Crystal & Symmetry & Method & Remark & Volume [Å³ per atom] & expt. \\
\hline
Hf$_{2}$Lu$_{5}$N$_{8}$Sc & Immm & DFT-r2SCAN & - & 12.6 & - \\
Ag$_{2}$GeMgO$_{4}$ & I-4 & DFT-r2SCAN & - & 13.7 & - \\
GaLuO$_{3}$ & Cmcm & MACE-MPA-0 (machine-learned potential) & - & 10.6 & - \\
Ce2Si7 & Cmmm & MACE-MPA-0 (machine-learned potential) & - & 17.5 & - \\
ordered Mg$_{0.4}$Cd$_{0.6}$S & I-4m2 & DFT-PBEsol & - & 23.8 & - \\
H$_{4}$PdRb$_{2}$ & P4$_{2}$/mnm & DFT-r2SCAN & - & 21.0 & volume = 20.60 Å³/atom (diffraction) \\
MoNTi & I4$_{1}$md & DFT-PBEsol & - & 11.8 & - \\
CaO$_{6}$PdTe & P312 & r2SCAN+D3(BJ)-ATM & - & 12.8 & - \\
Ag8AlGa5 & Pm & PET-MAD-S 1.6 (machine-learned potential) & - & 17.0 & - \\
O$_{2}$ScTl & Ima2 & DFT-PBEsol & - & 17.6 & - \\
ClFO$_{3}$Te$_{2}$ & P1 & SevenNet-0+D3(BJ) (machine-learned potential) & - & 17.0 & - \\
Cu$_{4}$Ga$_{4}$Sr & I4/m & DFT-PBEsol & - & 17.4 & - \\
C$_{4}$HfMoZr$_{2}$ & C2/m & PET-OMat-S (machine-learned potential) & - & 12.1 & - \\
BrClI$_{2}$Zr$_{2}$ & P1 & PET-OMat-S+D3(BJ) (machine-learned potential) & - & 28.1 & - \\
CrTe2I & C2/m & r2SCAN+D3(BJ) & - & 31.2 & - \\
RhNi3Ag2 & P1 & DFT-r2SCAN & doubtful & 13.5 & - \\
AuAsO4 & I-4 & DFT-HSE06 & - & 13.9 & - \\
ZnS (zinc monosulfide) & C222 & r2SCAN+D3(BJ) & - & 17.5 & ZnS (16-layer polytype, P63mc): volume = 19.78 Å³/atom (diffraction) \\
CaNbO$_{3}$ & R-3m & DFT-r2SCAN & - & 12.8 & - \\
Fe$_{2}$NiPt$_{3}$ & P4/mmm & DFT-PBEsol & - & 13.2 & - \\
rock-salt NaBr & Fm-3m & DFT-r2SCAN & doubtful: the differences between the cells may be largely numerical noise or rounding & 26.2 & volume = 26.64 Å³/atom (diffraction) \\
H$_{3}$LiS$_{2}$ & C2/m & r2SCAN+D3(BJ) & - & 15.9 & - \\
CdBe2Se3 & Cc & PET-OMAD-S (machine-learned potential) & - & 20.0 & - \\
Ca4Pt2Pd & R-3m & PET-OMat-S (machine-learned potential) & - & 24.5 & - \\